Simulation summary

PbGe2Cl6 (space group C2/m, no. 12), -1% uniaxial strain along [100] by optB88-vdW => hole conductivity effective mass (directional harmonic mean) 2.531 m0
zirconium sulfide (ZrS3) (space group Cmcm, no. 63) by r2SCAN+D3(BJ) (remark: doubtful) => hole conductivity effective mass (directional harmonic mean) 1.247 m0; vs expt.: ZrS3 (P21/m): hole mass 0.49 m_e (along a, nano-ARPES)
Ba-Mg-Bi compound Ba2MgBi2 (space group Cmc21, no. 36), -2.4% uniaxial strain along [010] by DFT (PBEsol) => hole conductivity effective mass (directional harmonic mean) 0.194 m0, energy relative to the unstrained structure 2.462 meV per atom, applied uniaxial stress (σ > 0 for tension) -0.802 GPa
Sn3S4Se2, sheet, +0.75% biaxial strain in its plane by PBEsol+D3 => hole conductivity effective mass (directional harmonic mean) 0.411 m0
Li-Nb-Os-Sn compound LiNbOsSn (space group F-43m, no. 216) by MS0 => hole conductivity effective mass (directional harmonic mean) 0.467 m0
magnesium zinc oxide (Mg2Zn3O5) (space group Imm2, no. 44), -4.5% biaxial strain in the (001) plane by BLYP (remark: doubtful) => hole conductivity effective mass (directional harmonic mean) 0.875 m0
sodium calcium tantalum oxide (NaCa4Ta3O12) (space group Im-3m, no. 229) by r2SCAN meta-GGA (remark: doubtful) => hole conductivity effective mass (directional harmonic mean) 2.964 m0
nickel tantalum chloride (NiTa2Cl12) (space group P-1, no. 2) by r2SCAN+rVV10 (remark: doubtful) => hole conductivity effective mass (directional harmonic mean) 3.672 m0
SnH4 (space group I-43m) by GLLB-SC (remark: doubtful) => hole conductivity effective mass (directional harmonic mean) 1.181 m0
lithium bismuth oxide (Li5BiO5) (space group C2/m, no. 12) by TASK => hole conductivity effective mass (directional harmonic mean) 1.204 m0
InAl4P4Sb (space group R3m), +2% biaxial strain in the (0001) plane by r2SCAN-L => hole conductivity effective mass (directional harmonic mean) 0.308 m0, energy relative to the unstrained structure 8.756 meV per atom, mean biaxial stress (tension positive) 3.028 GPa
indium sulfide (InS) (space group Pnnm, no. 58) by TASK => hole conductivity effective mass (directional harmonic mean) 0.788 m0
lithium platinum fluoride (Li2PtF6) (space group Fm-3m, no. 225) by DFT-LDA (remark: doubtful) => hole conductivity effective mass (directional harmonic mean) 2.615 m0
Pb2Cd6Se4Te3S (space group Fmm2, no. 42) by DFT (PBEsol) (remark: doubtful) => hole conductivity effective mass (directional harmonic mean) 1.045 m0
CH4N2O (space group Pnma, no. 62) by TASK => hole conductivity effective mass (directional harmonic mean) 2.828 m0
C3H6N10O3 (space group P1, no. 1) by rVV10 => hole conductivity effective mass (directional harmonic mean) 1.865 m0
coesite (SiO2) (space group C2/c), -1.6% biaxial strain in the (010) plane by r2SCAN meta-GGA => hole conductivity effective mass (directional harmonic mean) 3.413 m0, energy relative to the unstrained structure 5.161 meV per atom, mean biaxial stress (tension positive) -4.082 GPa
Na2SiMoN4 (space group I-4, no. 82), +4.5% biaxial strain in the (001) plane by DFT (PBEsol) (remark: doubtful) => hole conductivity effective mass (directional harmonic mean) 1.742 m0
sodium niobium oxide (NaNbO3) (space group P4mm, no. 99), +3.6% shear strain between [001] and [110] by DFT-LDA (remark: doubtful) => hole conductivity effective mass (directional harmonic mean) 1.566 m0
chalcopyrite LiAlTe2 by DFT (PBEsol) => hole conductivity effective mass (directional harmonic mean) 0.413 m0
LiS (space group P63/mmc), +4.5% biaxial strain in the (0001) plane, other dimensions held by r2SCAN meta-GGA => hole conductivity effective mass (directional harmonic mean) 0.927 m0, energy relative to the unstrained structure 20.26 meV per atom, mean biaxial stress (tension positive) 4.072 GPa
MgLi2SiTe4 (space group I-42m) by DFT (PBEsol) (remark: doubtful) => hole conductivity effective mass (directional harmonic mean) 0.996 m0
gamma-TeO2, -2% uniaxial strain along [001] by r2SCAN meta-GGA => hole conductivity effective mass (directional harmonic mean) 3.052 m0, median energy of optical transitions 6.851 eV, energy relative to the unstrained structure 1.047 meV per atom, applied uniaxial stress (σ > 0 for tension) -0.923 GPa
corundum-type Mg4Ta2O9 (space group P-3c1, no. 165), at 12 GPa by r2SCAN meta-GGA (remark: doubtful) => hole conductivity effective mass (directional harmonic mean) 1.281 m0